{"formula": "inverse perovskite SnCa₃O", "xc": "MACE-MPA-0 (machine-learned potential)", "average volume per atom [Å³/atom]": 23.1, "measured": "volume 22.59 Å³/atom (diffraction)"}
{"formula": "ZnMgO₂", "sg": "P3̄m1", "case": "under 5 GPa pressure", "xc": "PET-OMat-S+D3(BJ) (machine-learned potential)", "average volume per atom [Å³/atom]": 9.4}